Computed values

| Compound | Symmetry | System | observed | Method | Remark | Result |
|---|---|---|---|---|---|---|
| KPd₂ | Fd3̄m | H in an interstitial position | - | DFT (r2SCAN) | - | binding energy of a single interstitial H atom 0.66 eV; excess volume of the cell with one added H atom over the pristine cell 7.8 Å3; change in total magnetic moment of the cell on adding one H atom 0.00 μB |
| La₂ThScNi₄ | Pm | - | - | DFT (r2SCAN) | - | crystal elongation from the Wulff construction 1.16; equilibrium morphology flatness 1.06; fraction of the Wulff shape covered by the predominant {hkl} family 27 %; weighted surface energy of the Wulff shape 1.06 J/m2; formation energy of a 5 nm nanoparticle -0.176 eV/atom; sphericity of the equilibrium crystal shape 0.91 |
| CaWB₄ | Cmmm | - | - | DFT (r2SCAN) | - | mean atomic volume 10.5 A^3/atom |
| Ac₇ZnGa₃ThN₁₂ | P1̄ | - | - | r2SCAN+rVV10 | - | crystal density 9.44 g/cc; energy above the lowest-energy combination of other phases 0 meV per atom; crystal binding energy relative to isolated atoms 5.46 eV/atom |
| Co₂NbGa | Fm3̄m | - | - | DFT (r2SCAN) | - | crystal density 8.96 g/cc; energy above the lowest-energy combination of other phases -107 meV per atom; crystal binding energy relative to isolated atoms 5.03 eV/atom; DOS at EF 0.20 per eV per atom |
| BaZrN₂ | P4/nmm | - | - | DFT (r2SCAN) | - | crystal density 5.83 g/cc; energy above the lowest-energy combination of other phases -136 meV per atom; crystal binding energy relative to isolated atoms 5.86 eV/atom |
| W₈C₇ | P6̄m2 | - | - | DFT (r2SCAN) | - | bulk elastic modulus 372 GPa |
| Ca3La2Ni7 | R3m | - | - | r2SCAN+rVV10 | the magnetic order is undecided | max. atomic moment 0.38 μB; saturation magnetization 0.04 T; abs((N_↑ − N_↓)/(N_↑ + N_↓)) at EF 35 % |
| Sc₃AlO₆(0001) slab | R3 | - | - | DFT (r2SCAN) | - | E_surf 1.59 J/m2 |
| ordered Sn₀.₅Ge₀.₅N | I4̄2d | - | - | HSE06+D3 | - | calculated band gap 0.37 eV |
| K₂MgSiS₄ | I4̄2m | - | - | r2SCAN+rVV10 | - | crystal density 2.35 g/cc; energy above the lowest-energy combination of other phases 26 meV per atom; crystal binding energy relative to isolated atoms 3.98 eV/atom |
| mercury titanate (HgTiO₃) | R3̄ | - | - | r2SCAN+U | - | crystal density 7.94 g/cc; energy above the lowest-energy combination of other phases 58 meV per atom |
| Cs₄TlPb₂BiF₁₂ | P1̄ | - | - | PBE0 | - | mean atomic volume 23.2 A^3/atom |
| V2SiO4 | Imma | - | - | DFT (r2SCAN) | - | net magnetic moment μ 0.00 μ_B/atom |
| Ni₃SnBi | Pnma | - | - | r2SCAN+rVV10 | - | bulk elastic modulus 134 GPa |
| ZrMo₂N₄ | Pbcn | - | - | DFT (r2SCAN) | - | crystal density 7.12 g/cc; energy above the lowest-energy combination of other phases -150 meV per atom; crystal binding energy relative to isolated atoms 6.28 eV/atom |
| Dy₄O₅S | P3̄m1 | - | - | DFT (r2SCAN) | - | self-trapped hole (STH) level above Ev 1.22 eV; self-trapping energy for holes 0.22 eV |
| glaserite-type thallium(I) molybdate | P3̄m1 | - | - | DFT (r2SCAN) | - | formation energy from the elements -1.67 eV/atom |
| Zn(OH)Cl | Pbca | - | - | r2SCAN+rVV10 | - | bulk elastic modulus 50 GPa |
| Ba₄TiN₄ | P1̄ | - | - | r2SCANh | - | net magnetic moment μ 0.00 μ_B/atom |
| Co₂Zn₃ | P4₁32 | - | - | DFT (r2SCAN) | - | formation energy from the elements -0.07 eV/atom |
| Bi14Mg3Ni5As2O48 | P2 | - | - | r2SCAN+U | - | mean atomic volume 12.2 A^3/atom |
| Co₄ZnAl₃(310) slab | Im3̄m | no spin | - | DFT (r2SCAN) | - | E_surf 2.87 J/m2 |
| LiBiTiO₄(100) slab | P2₁/c | against: CdTe | - | band alignment (HSE06, as a correction to r2SCAN+rVV10) | - | ΔEc relative to CdTe (HSE06, most stable surface) 2.66 eV; hole barrier height Φh from CdTe (HSE06, most stable facet) -0.65 eV; lower of the HSE06 electron and hole injection barriers from CdTe -0.65 eV |
| RbTh₂(AsO₄)₃ | C2/c | - | - | DFT (r2SCAN) | - | G 41 GPa; Young's modulus (Y) 106 GPa |
| Be₂NiAl₂GeO₈ | P2₁/m | - | - | r2SCAN+U | - | formation energy from the elements -2.68 eV/atom |
| TiSn₄Ge₃O₁₂ | I4̄2d | - | - | DFT (r2SCAN) | - | crystal density 4.75 g/cc; energy above the lowest-energy combination of other phases 154 meV per atom; crystal binding energy relative to isolated atoms 4.91 eV/atom |
| zinc-blende gallium antimonide | - | - | band gap 0.72 eV (sphalerite, at Γ), band gap 0.81 eV (zincblende, 4 K) | hybrid DFT (HSE06) | - | calculated smallest valence-to-conduction band separation at the same k-point 0.86 eV; calculated band-gap energy (incl. SOC) 0.62 eV |
| Pt₁₀Ag₇GaB₂ | Cm | - | - | DFT (r2SCAN) | - | formation energy from the elements -0.14 eV/atom |
| V3CS | Cmcm | (130) surface | - | DFT (r2SCAN) | - | E_vac − EF 4.19 eV |
| Fe2Al3 | I4/mmm | no spin | - | DFT (r2SCAN) | - | crystal density 5.29 g/cc; crystal binding energy relative to isolated atoms 4.20 eV/atom; DOS at EF 0.69 per eV per atom |
| β-aluminium telluride | P2₁/c | - | Al2Te3 (hexagonal): density 4.5 g/cm³ (298 K); Al2Te3 (phase not stated): cohesive energy 3.36 eV per atom (heats of formation) | r2SCAN+rVV10 | - | crystal density 4.35 g/cc; energy above the lowest-energy combination of other phases -19 meV per atom; crystal binding energy relative to isolated atoms 3.51 eV/atom |